Computed values

Crystal & Symmetry & Case & Method & Remark & Result & experiment \\
\hline
Si2CN4 & Aea2 & -1% biaxial strain in the (001) plane & r²SCAN & - & ε(0) 6.4 & - \\
AlBiO$_2$S & P4mm & - & r2SCAN+D3(BJ) & - & ε(0) 27.0 & - \\
LaNbO$_4$ & I4$_1$/a & - & SevenNet-l3i5 (machine-learned potential) & - & enthalpy of formation -3.10 eV atom⁻¹ & - \\
HgSe$_2$Te$_2$Zn$_3$ & R3m & +1% uniaxial deformation along [1$\bar{1}$00] & HSE06 & - & computed minimum vertical band gap 0.450 eV; ΔE vs. the undeformed cell 0.510 meV/atom; uniaxial stress (+ tensile, − compressive) 0.593 GPa & - \\
δ-Al$_3$Pd$_2$ & - & -1% (11$\bar{2}$0) biaxial strain & r²SCAN & - & density of states within about 0.2 eV of the Fermi energy 0.215 states/eV per atom; ΔE vs. the undeformed cell 2.819 meV/atom; mean in-plane stress (negative in compression) -2.862 GPa & - \\
Ga$_4$N$_5$Sc & I4/m & - & GFN1-xTB (tight binding) & - & K$_0$ 105 GPa & - \\
AsLa$_4$PSb$_2$ & P2/m & - & TM & doubtful: it includes the strain energy of another functional's geometry & enthalpy of formation -1.43 eV atom⁻¹ & - \\
Cl$_2$O$_4$Sr & Ccce & - & vdW-DF-cx & doubtful: it relaxed to a cell whose proportions differ from the given one's by over 8% & computed minimum vertical band gap 1.902 eV & - \\
Cs$_2$GeHgSe$_4$ & I$\bar{4}$2m & -3.6% uniaxial deformation along [110] & r²SCAN & - & ε(0) 9.6 & - \\
LiMgRhH6 & F-43m & - & mBEEF & - & mean atomic volume 7.8 Å^3/atom & - \\
SiSe2 & I-42d & on the lattice of SiS2 & r²SCAN & - & computed minimum vertical band gap 2.051 eV & - \\
AgSnTa$_6$ & Pm$\bar{3}$ & - & PBEsol & doubtful: the average over energy may be far from the value at the Fermi level itself, and can even change the other way & density of states within about 0.2 eV of the Fermi energy 1.431 states/eV per atom & - \\
Ni$_3$Sn & I4/mmm & -3% (110) biaxial strain & HSE06 & - & mean atomic volume 12.3 Å^3/atom & unstrained Ni3Sn (Fm-3m): volume 13.37 Å³/atom (diffraction) \\
AlBa$_2$Si & Amm2 & - & SevenNet-0 (machine-learned potential) & - & enthalpy of formation -0.38 eV atom⁻¹ & - \\
MgO$_2$Sr & P4/mmm & - & PBEsol & - & enthalpy of formation -2.45 eV atom⁻¹ & - \\
NiPtSi & P3m1 & +3.6% uniaxial deformation along [1$\bar{1}$00] & PBEsol & - & mean atomic volume 13.2 Å^3/atom & - \\